CoKO2 (Cmme), under biaxial strain of -1% in the (110) plane by PET-OMat-S (machine-learned potential) → V/N 15 Å³/atom; vs measured: unstrained CoKO2 (P4/nmm): volume 14.36 Å³/atom (diffraction)
vacancy-ordered double perovskite Cs2SnBr6 (Fm-3m) by revPBE → V/N 45 Å³/atom
cubic AsB by GFN1-xTB (tight binding) → V/N 13 Å³/atom; vs measured: volume 13.63 Å³/atom (diffraction)
Pt2Ni2GeSi3 (Pm), -1.6% biaxial strain in the (001) plane by PBEsol → V/N 14 Å³/atom
CdHg2O6Zn3 (Cm) by PBEsol → V/N 14 Å³/atom
NiPtRu2 (P3m1), under biaxial strain of -1.5% in the (0001) plane by SCAN → V/N 13 Å³/atom
AsClCu2 (P3m1) by PBEsol → V/N 18 Å³/atom
Al5N8Sc3 (Cm) by PET-OMat-S (machine-learned potential) → V/N 12 Å³/atom
AlTiGeN (P-6m2), at 1.5 GPa by LDA → V/N 15 Å³/atom
Al2GaInP4 (R3m), uniaxial strain ∥ [0001]: -0.75% by PBEsol → V/N 21 Å³/atom
S2Ti (P-3m1), under biaxial strain of +0.5% in the (0001) plane by PBE+D3(BJ) → V/N 18 Å³/atom; vs measured: unstrained S2Ti (P-3m1): volume 18.96 Å³/atom (diffraction)
AsILaNa (P4/mmm) by r²SCAN → V/N 31 Å³/atom
K2OSe (P-6m2) by PBE → V/N 27 Å³/atom
GeMg4Si (P4/mmm), uniaxial strain ∥ [100]: +3% by PBE → V/N 22 Å³/atom
Si2TaZr (Pmm2) by PBE → V/N 17 Å³/atom
rutile O2Ti by PBEsol → V/N 10 Å³/atom; vs measured: volume 10.41 Å³/atom (diffraction)
AlAsBSb (Pm) by PBE → V/N 21 Å³/atom
B1 SrTe by PBE → V/N 38 Å³/atom
Mn2Pb3Rh2Sb (Pm) by PBE → V/N 22 Å³/atom
MoSe8W3 (Pmm2), under biaxial strain of +3% in the (010) plane by rev-vdW-DF2 → V/N 22 Å³/atom
O6Pb2ScTa (P4/mmm) by MACE-MPA-0+D3(BJ) (machine-learned potential) → V/N 14 Å³/atom
AlB2InN4 (P3m1) by PET-OMAD-S (machine-learned potential) → V/N 9 Å³/atom
GeN4Si2Zn (I-4) by MACE-MPA-0 (machine-learned potential) → V/N 12 Å³/atom
HfSe8Zr3 (P-43m) by SevenNet-l3i5 (machine-learned potential) → V/N 24 Å³/atom